Simulation summary

crystal, symmetry, functional, computed band gap [eV], measured
SrMgSi, P4/nmm, LDA, 0.0, -
YInTe2, R-3m, HSE06, 0.3, -
NaAlTe2, I4/mcm, G0W0 with spin-orbit coupling, 2.5, -
Sc2CI2, P-3m1, HSE06, 0.7, -
NbNS, Pmmn, HSE06, 1.1, -
K3Cu2AuAs2, C2/m, HSE06, 1.7, -
Ga3Si2P3, R3m, r2SCAN, 1.4, -
K2NaPO4, I-42m, HSE06, 5.5, -
GaGeTe3, R-3, r²SCAN+rVV10, 0.4, -
BaPbZr2O6, R3, HSE06, 4.9, -
BaAg2Se2, P6_3/mmc, r²SCAN+rVV10, 0.6, -
NaSnP, P63mc, HSE06, 1.1, "band gap = 0.95 eV (powder, diffuse reflectance)"
Ba3Cu2S2F4, I4/mmm, HSE06, 2.9, -
α-TeO2, P41212, HSE06, 4.2, "band gap = 3.58 eV (powder, 295 K, diffuse reflectance)"
OsBe3, I4/mmm, r2SCAN, 0.1, -
cubic BaSnO3, Pm-3m, HSE06, 2.6, "band gap = 2.99 eV (cubic perovskite, single crystal, 300 K, optical absorption)"
CsK2P11, R32, HSE06, 2.7, -
YNbN2, P63/mmc, HSE06, 0.3, -
Rb4Ta3SbO12, R3m, HSE06, 4.0, -
LiZnSbO4, Imma, HSE06, 3.4, -
PbSc2Br6Cl2, P2, rev-vdW-DF2, 2.3, -
BaS2O3, Pnma, HSE06, 5.0, -
Hg2(CN2)Cl2, P2_1/c, DD-r²SCANH with spin-orbit coupling, 3.9, -
TlInCl2, Pmma, HSE06, 1.6, -